DFT results

Formula; Space group; Case; Method; Remark; Result; lab value
TiNbC (titanium niobium carbide); P3m1, trigonal; superlattice, 3/3 stacking; DFT (r2SCAN); -; E_form -0.67 eV/atom; -
VB; Pnma; -; DFT (r2SCAN); -; E_form -0.90 eV/atom; VB (Cmcm): formation enthalpy -138.49 kJ/mol (298 K)
Ca-Ag-Ga compound Ca2Ag3Ga; R-3m, rhombohedral; -; DFT-LDA; -; DOS within ~0.4 eV of E_F 0.504 states/eV per atom; -
Nb-Tl-In compound Nb6TlIn; P-4m2, tetragonal; superlattice, 2/2 stacking; SG4; -; E_form 0.05 eV/atom; -
GaAlPt2NiTi; Pmm2, orthorhombic; superlattice, 1/1 stacking; DFT (r2SCAN); -; average distance between Ga and its 12 nearest neighbours 2.710 angstrom; -
Po3Bi2; -; sheet, two layers, parallel, Po over Po; r²SCAN+D3(BJ); -; adhesion energy between the two layers 0.230 J/m^2; -
CuAgAlFeS4; I-4; 1 + 1 superlattice; N12-SX; not the ground state; magnetic moment per atom 0.62 μB per atom; -
Cs2MnCdBr6 (cesium manganese cadmium bromide); P-3m1, trigonal; superlattice, 1/1 stacking; hybrid DFT (HSE06); -; average volume per atom 35.5 Å³ per atom; -
LaCdSi (lanthanum cadmium silicide); I41md, tetragonal; -; PET-MAD-S 1.6 (machine-learned potential); -; bulk modulus B_0 72 GPa; -
α-molybdenum diboride; -; -; hybrid DFT (HSE06); -; calculated band-gap energy 0.00 eV; band gap 0 eV (hexagonal, metallic, no gap)
Hf2ZnN (hafnium zinc nitride); Cmcm, orthorhombic; -; DFT (r2SCAN); -; average volume per atom 15.0 Å³ per atom; -
Sn-Au compound SnAu; P6/mmm, hexagonal; superlattice, 1/1 stacking; rSCAN; -; calculated band-gap energy 0.00 eV; SnAu (B8_1, P63/mmc): band gap 0 eV (a metal, no gap)
GaInZn2P2O2; Pm, monoclinic; superlattice, 1/1 stacking; DFT (r2SCAN); -; "average distance between In and its 2 nearest neighbours 2.173 angstrom; average distance between Ga and its 2 nearest neighbours 2.124 angstrom"; -
Rh-Al-In compound Rh2AlIn; Fm-3m, cubic; superlattice, 1/1 stacking; hybrid DFT (HSE06); doubtful: it includes the strain energy of another functional's geometry; E_form -0.92 eV/atom; -
BaSrMg2O8 (barium strontium magnesium oxide); C2, monoclinic; superlattice, 1/1 stacking; DFT (r2SCAN); doubtful: two programs disagree under PBEsol; calculated band-gap energy 2.88 eV; -
Ta-Nb-Mn-Ni compound TaNbMn2Ni4; P4/mmm, tetragonal; superlattice, 1/1 stacking; MS-B86bl; -; average volume per atom 12.5 Å³ per atom; -
In2Te (indium telluride); C2/m, monoclinic; -; DFT (PBEsol); doubtful; c-axis lattice parameter 6.283 angstrom; -
Ti-Pd-Pt compound Ti2Pd3Pt3; R-3m, rhombohedral; superlattice, 2/2 stacking; DFT (PBEsol); -; E_form -0.79 eV/atom; -
3R-silver aluminate; -; -; hybrid DFT (HSE06); -; average volume per atom 11.0 Å³ per atom; AgAlO2 (P63/mmc): volume 11.09 Å³/atom (diffraction)
CoRhIn4; Pmmm; 1 + 1 superlattice; DFT (r2SCAN); -; average volume per atom 20.3 Å³ per atom; -
RbAlP (rubidium aluminum phosphide); C2/m, monoclinic; -; rSCAN; doubtful: it includes the strain energy of another functional's geometry; E_form -0.58 eV/atom; -
Sc-Cu compound Sc3Cu2; P-3m1, trigonal; -; hybrid DFT (HSE06); -; average volume per atom 20.0 Å³ per atom; -
BaAgSb; P63/mmc; -; DFT (PBEsol); -; average volume per atom 30.3 Å³ per atom; volume 30.99 Å³/atom (diffraction)
FeAuGa2; Pmma; -; DFT (r2SCAN); -; calculated band-gap energy 0.00 eV; -